First-principles data

NbMoMgC (P-3m1)
functional: MS0
DOS within ~0.2 eV of E_F: 0.598 states/eV per atom

ZrTaNi2Si4 (P4mm)
functional: PET-OMat-S (machine-learned potential)
softest optical mode frequency at q = 0 (negative if unstable): 117.1 cm-1

SrPtH4 (Immm)
functional: DFT-LDA
softest optical mode frequency at q = 0 (negative if unstable): 105.3 cm-1

C5FeO5 (C2/c)
functional: r2SCAN+D3(BJ)
volume: 15.0 Å^3/atom
experimental value: volume 16.01 Å³/atom (diffraction)

C8H16N2O8S2 (P-1), at 4 GPa
functional: rVV10
volume: 8.0 Å^3/atom
experimental value: C8H16N2O8S2 (P-1) at ambient pressure: volume 9.32 Å³/atom (295 K, diffraction)

SrCuZnGe2 (I-4m2)
functional: vdW-DF-C09
elastic modulus C33: 132.8 GPa
elastic modulus C44: 55.15 GPa
Poisson's ratio (Hill): 0.224
polycrystalline P-wave velocity: 4.694 km/s
aggregate shear-wave velocity V_S: 2.801 km/s
Debye temperature Θ_D from the average sound velocity: 346.1 K

NbVNi6 (P-6m2)
functional: MACE-MPA-0 (machine-learned potential)
volume: 11.9 Å^3/atom

BaSc2HfO6 (P4/mmm)
functional: r²SCAN
formation enthalpy: -3.16 eV per atom

Al2Te3 (Imm2)
functional: CAM-B3LYP
computed band gap: 4.25 eV
experimental value: Al2Te3 (phase not stated): band gap 2.5 eV

BaLiBi (P63/mmc), sheared by +1.8% between the [0001] and [1-100] axes
functional: HSE
mean nearest-neighbour distance: 3.142 Å
minimum first-shell distance around Li: 2.883 Å
first-shell Li bond distance (max.): 2.884 Å

Sc5Co4Ge (P4/mmm), in the Sc5Co4Sn lattice
functional: r²SCAN
remark: doubtful: it relaxed to a cell whose proportions differ from the given one's by over 8%
DOS within ~0.2 eV of E_F: 0.705 states/eV per atom

V2WMo2 (R-3m)
functional: r2SCAN+rVV10
volume: 14.5 Å^3/atom

FeBr3 (ferric bromide) (R-3), under an applied pressure of 2 GPa
functional: r2SCAN+rVV10+SOC
magnetization M: 0.00 μB per atom

Sc2In2GaN5 (R3m)
functional: SCAN
remark: doubtful
reciprocal of the direction-averaged inverse hole effective mass: 0.463 m_0

In2Al3AsSb4 (R3m)
functional: r2SCAN+D3(BJ)
computed smallest direct gap: 0.318 eV

Hf4Si2AsS (P-6m2)
functional: revTPSS
formation enthalpy: -0.96 eV per atom